Simulation summary

Crystal  Symmetry  System  Method  Result  lab value
epsilon-FeSi  P213  -3% biaxial strain in the (110) plane  r2SCAN  calculated smallest direct gap 0.240 eV  unstrained FeSi (P213): smallest direct gap 0.08 eV (single crystal, 4.2 K, infrared reflectivity and THz spectroscopy)
C4O2Te4  P21/c  -  LDA  calculated smallest direct gap 1.546 eV  -
Mg2SSe4Zn3  R3m  under biaxial strain of +3% in the (10-10) plane  HSE06  calculated smallest direct gap 2.363 eV  -
C8H6I4  P-1  at 6 GPa  r2SCAN+D3(BJ)  calculated smallest direct gap 2.382 eV  -
GeO4Zr  P4/nbm  under biaxial strain of +2% in the (001) plane  r2SCAN  calculated smallest direct gap 3.801 eV  -
Cd3Se2Te3Zn2  R3m  +6.75% shear, axes [1-100] and [0001]  TASK  calculated smallest direct gap 1.557 eV  -
C2H6N10O2  P-1  -1% biaxial strain in the (001) plane  HSE06+D3  calculated smallest direct gap 4.710 eV; energy relative to the unstrained cell 0.698 meV/atom; mean in-plane stress, positive in tension -0.629 GPa  -
AsIn4P3  R3m  -  DD-RSH-CAM  calculated smallest direct gap 1.006 eV  -
Al6Ba4O12Te  I-43m  -  HSE06  calculated smallest direct gap 3.740 eV  -
Al2In3PSb4  Cm  +4.5% shear, axes [010] and [001]  DD-RSH-CAM  calculated smallest direct gap 0.734 eV  -
AlInP2  P3m1  lattice parameters set to InAlAs2 values  DSH  calculated smallest direct gap 1.787 eV  Al0.5In0.5P (alloy, F-43m): smallest direct gap 2.69 eV (film, 5 K)
C10H10Cl2HgN6O2  P-1  -  HSE06+D3  calculated smallest direct gap 3.926 eV  -
ClCoTe  C2/m  -  HSE06  calculated smallest direct gap 1.942 eV  -
Ba2CdSe2F2  P-4m2  -  WC  calculated smallest direct gap 1.849 eV  -
RaSrBiSbO6  F-43m  -  HSE06  calculated smallest direct gap 4.026 eV  -
Co4P4SSe3  R3  under biaxial strain of +3% in the (11-20) plane  mBJ  calculated smallest direct gap 1.480 eV  -